First-principles data

Compound & Space group & Method & Calculated VBM–CBM gap [eV] & lab value \\
\hline
CaLaCrVO6 & Pc, No. 7 & HSE06 hybrid DFT & 2.76 & - \\
V2C & P-3m1, No. 164 & DFT (PBEsol) & 0.00 & VC0.5 (alloy, orthorhombic, Pbcn): band gap 0 eV (a metal, no gap) \\
Cs7MnPd4I24 & Cm, No. 8 & HSEsol & 0.00 & - \\
Al2SnO5 & Cmcm, No. 63 & PBE0 & 5.94 & - \\
Mg4Te3Se & Pmn21 & DD-r2SCANH with spin-orbit coupling & 3.89 & - \\
NaSbTe2 & R-3m, No. 166 & HSE06 hybrid DFT & 1.17 & NaSbTe2 (alloy, Fm-3m): band gap 0.47 eV \\
K2Si & R-3m, No. 166 & r2SCAN+rVV10 & 0.00 & - \\
K3Nb6SBr17 & C2/c & HSE06 hybrid DFT & 0.82 & - \\
Ti4OsBi2 & I4/mcm, No. 140 & r2SCAN meta-GGA & 0.13 & - \\
L12 AgAu3 & Pm-3m & r2SCAN+rVV10 & 0.00 & - \\
CuZn7Ni8O16 & C2/m, No. 12 & r2SCAN+U & 1.14 & - \\
Sr3Sn2Se7 & P2_1/c, No. 14 & HSE06 hybrid DFT & 2.33 & - \\
Pt2S3 & R-3m & HSE06 hybrid DFT & 0.00 & - \\
SnGeO4 & P-421m & HSE06 hybrid DFT & 3.07 & - \\
La2N2S & C2/c, No. 15 & HSE06 hybrid DFT & 1.25 & - \\
CaBe2P2 & P-3m1, No. 164 & DD-r2SCANH & 1.55 & - \\